- Li2ICl (space group P4/mmm): GGA-PBEsol cell volume per atom 21.6 Å³/atom
- LiPSiZr (space group P4/nmm, #129): PET-OMat-S (machine-learned potential) cell volume per atom 15.8 Å³/atom
- AgNi (space group P4/mmm, #123): GGA-PBEsol cell volume per atom 13.4 Å³/atom
- AsAu₂K₁₀P₃ (space group P3m1, #156): PET-OMAD-S (machine-learned potential) cell volume per atom 32.1 Å³/atom
- Sn4SeS7 (space group P3m1): MACE-MPA-0+D3(BJ) (machine-learned potential) cell volume per atom 22.6 Å³/atom
- GeHf₄O₁₆SiSn₂ (space group Pmmm, #47): GGA-PBE cell volume per atom 11.7 Å³/atom
- Hf₂S₅SeTa (space group Cm, #8): PBE+D3(BJ) cell volume per atom 20.8 Å³/atom
- Cu₂NiSn (space group Pmn2₁, #31): MACE-MPA-0 (machine-learned potential) cell volume per atom 13.8 Å³/atom; vs expt.: Cu2NiSn (Fm-3m): volume = 13.26 Å³/atom (diffraction)
- epsilon-Ag3Sn (space group Pmmn): GGA-PBEsol cell volume per atom 18.2 Å³/atom; vs expt.: volume = 18.49 Å³/atom (diffraction)
- Fe (space group Fm3̄m, #225): GGA-PBE (remark: doubtful) cell volume per atom 10.4 Å³/atom; vs expt.: Fe (Im-3m): volume = 11.76 Å³/atom (298 K, diffraction)
- SSe₃W₂ (space group P2/m, #10): PET-OMat-S+D3(BJ) (machine-learned potential) cell volume per atom 19.4 Å³/atom
- HfO₈Si₂Sn (space group Cmmm, #65): SevenNet-l3i5 (machine-learned potential) cell volume per atom 10.3 Å³/atom
- AsGaInSb (space group R3m, #160): LDA cell volume per atom 27.7 Å³/atom
- BaTe₃ (space group P4̄2₁m, #113): r²SCAN cell volume per atom 36.2 Å³/atom
- ZrTiO4 (space group C2): GGA-PBEsol cell volume per atom 12.8 Å³/atom
- CdCr₄S₈Zn (space group F4̄3m, #216): PET-OMat-S (machine-learned potential) cell volume per atom 18.8 Å³/atom
- O₆Pb₂SSe (space group Pm, #6): MACE-MPA-0 (machine-learned potential) cell volume per atom 16.3 Å³/atom
- GeNi₈Si₆Sn (space group Amm2, #38): GGA-PBEsol cell volume per atom 12.2 Å³/atom
- SiC3 (space group Imm2): GGA-PBEsol cell volume per atom 8.1 Å³/atom
- chalcopyrite CuInS2 (space group I-42d): PET-MAD-S 1.6+D3(BJ) (machine-learned potential) cell volume per atom 20.9 Å³/atom; vs expt.: volume = 21.22 Å³/atom (diffraction)
- In6Sb3PAs2 (space group P3m1): LDA cell volume per atom 30.2 Å³/atom
- orthorhombic Cu2GeSe3 (space group Imm2): GGA-PBE cell volume per atom 22.4 Å³/atom; vs expt.: Cu2GeSe3 (Cc): volume = 21.48 Å³/atom (293 K, diffraction)
- MgO₃Sn₂ (space group P2₁/m, #11): GGA-PBE cell volume per atom 15.5 Å³/atom
- Al₃GaIn₄O₁₂ (space group R3, #146): MACE-MPA-0 (machine-learned potential) cell volume per atom 11.0 Å³/atom
- anticotunnite Cs₂Se: r²SCAN cell volume per atom 44.9 Å³/atom
- Co₂NiSi₆ (space group P3̄m1, #164): PET-OMat-S (machine-learned potential) cell volume per atom 12.9 Å³/atom
- Be6Te5Se (space group Cm): GGA-PBE cell volume per atom 21.8 Å³/atom
- CdHf₄Pd (space group C2/m, #12): GGA-PBE cell volume per atom 20.8 Å³/atom
- CdInScSe₄ (space group P222, #16): MACE-MPA-0 (machine-learned potential) cell volume per atom 30.7 Å³/atom
- BN (space group F-43m): rev-vdW-DF2 cell volume per atom 6.0 Å³/atom; vs expt.: volume = 5.91 Å³/atom (diffraction)
- MoO₃ (space group P4/nmm, #129): r²SCAN cell volume per atom 14.2 Å³/atom; vs expt.: MoO3 (Pnma): volume = 12.69 Å³/atom (diffraction)
- AsGa₃In₃P₂Sb₃ (space group Pm, #6): SevenNet-0 (machine-learned potential) cell volume per atom 28.6 Å³/atom